DFT results

We ran optB88-vdW on WMoP2I2 (Pmc21) and found that its volume is 23.9 Å³ per atom. When Cd12S9TeSe2 (P31m) is calculated with r²SCAN, the volume is 26.7 Å³ per atom. We ran GGA-PBE on HfNbO₄ (Pmmn, #59) and found that its volume is 11.1 Å³ per atom. When Mg6SeS2Te3 (P-62m) is calculated with LDA, the volume is 21.9 Å³ per atom. We ran PET-OMAD-S (machine-learned potential) on ScVNO (R3m, #160) and found that its volume is 9.7 Å³ per atom. We ran SevenNet-l3i5 (machine-learned potential) on hcp palladium (P6₃/mmc, #194) and found that its volume is 15.5 Å³ per atom. Experiment gives Pd (Fm-3m) a volume of 14.75 Å³/atom (diffraction). When SrBiSbO₆ (P312, #149) is calculated with MACE-MPA-0 (machine-learned potential), the volume is 15.9 Å³ per atom. When ZrTaNb₄N₆ (Cm, #8) is calculated with GGA-PBEsol, the volume is 10.9 Å³ per atom. When Ta₄Nb₂AsPC₄ (Cm, #8) is calculated with r²SCAN, the volume is 14.2 Å³ per atom. When monoclinic hafnium(IV) oxide (P2₁/c, #14) is calculated with GGA-PBEsol, the volume is 11.3 Å³ per atom. As measured, it has a volume of 11.53 Å³/atom (diffraction). We ran SevenNet-l3i5 (machine-learned potential) on ordered Sr₁.₅Ca₁.₅NbO₄ (Fmmm, #69) and found that its volume is 14.5 Å³ per atom. When ordered PbHf₀.₅Ti₀.₅O₃ (Pmm2, #25) is calculated with GGA-PBEsol, the volume is 13.4 Å³ per atom. We ran CHGNet 0.3.0 (machine-learned potential) on WO3 (Pm-3m) and found that its volume is 14.4 Å³ per atom. In the lab, WO3 (P21/c) shows a volume of 13.22 Å³/atom (diffraction). When SnGeSi14 (Amm2) is calculated with GFN1-xTB (tight binding), the volume is 22.6 Å³ per atom. When HfPtSi₂ (Pmn2₁, #31) is calculated with MACE-MPA-0 (machine-learned potential), the volume is 15.5 Å³ per atom. We ran Stillinger-Weber (force field) on ordered Hg₀.₅Cd₀.₅S₀.₅Te₀.₅ (R3m, #160) and found that its volume is 29.0 Å³ per atom. When zirconium(IV) molybdate (P3̄m1, #164) is calculated with PET-MAD-S 1.6+D3(BJ) (machine-learned potential) (remark: doubtful: it relaxed to a cell whose proportions differ from the given one's by over 8%), the volume is 14.8 Å³ per atom. As measured, ZrMo2O8 (C2/c) has a volume of 13.00 Å³/atom (diffraction). We ran PBE+D3(BJ) on ordered InSe₀.₅S₀.₅ (R3m, #160) and found that its volume is 27.5 Å³ per atom. When Nb2VCN2 (Amm2) is calculated with MACE-MPA-0 (machine-learned potential), the volume is 10.4 Å³ per atom. We ran GGA-PBEsol on La₅YTa₂O₁₄ (C2/m, #12) and found that its volume is 14.4 Å³ per atom. We ran GGA-PBEsol on Pd2GeSi (Pmn21) and found that its volume is 15.2 Å³ per atom. We ran r²SCAN on SnPbSe₂ (P4/mmm, #123) and found that its volume is 28.4 Å³ per atom. When Pt2Mo-type MoNi₂ is calculated with SevenNet-l3i5 (machine-learned potential), the volume is 12.4 Å³ per atom. We ran PET-OMat-S (machine-learned potential) on Fe3Co (Pmma) and found that its volume is 11.5 Å³ per atom.